Within DFT-PBE, tetragonal Sc4BaSi3 (P4/mmm, no. 123) is found to have a volume of 23.8 Å³ per atom.
Within DFT-PBE, monoclinic Zr3HfSi4 (Pm, no. 6) is found to have a volume of 17.6 Å³ per atom.
AgCuO (Cmme) (-1% uniaxial strain along [001]) was studied in DFT-PBE, where its volume equals 16.0 Å³ per atom.
trigonal MoWS3Se (P3m1, no. 156) was studied in PBE+D3(BJ), where its volume equals 17.9 Å³ per atom.
tetragonal WZrO4 (P4/mmm, no. 123) was studied in vdW-DF-cx, where its volume equals 10.4 Å³ per atom.
Within DFT-PBEsol, NaLaS2 (R-3m) is found to have a volume of 24.8 Å³ per atom.
Within PBE+D3(BJ), tetragonal Zn2SSe (P-4m2, no. 115) (-0.75% (110) biaxial strain) is found to have a volume of 20.8 Å³ per atom.
rhombohedral NiBr3 (R-3, no. 148) was studied in DFT (LDA), where its volume equals 22.8 Å³ per atom.
Within DFT-PBE, gallium antimonide is found to have a volume of 30.0 Å³ per atom.
Within DFT-PBE, trigonal ZnMgTe2 (P3m1, no. 156) is found to have a volume of 32.0 Å³ per atom.
Within rigid-ion Morse (force field), tetragonal BST50 (P4/mmm, no. 123) (uniaxial [100] strain of -1.2%) is found to have a volume of 12.4 Å³ per atom.
When SnSe (Fm-3m) is measured, the volume is 27.27 Å³/atom (diffraction). Within DFT-PBE, NaCl-type tin monoselenide is found to have a volume of 28.1 Å³ per atom.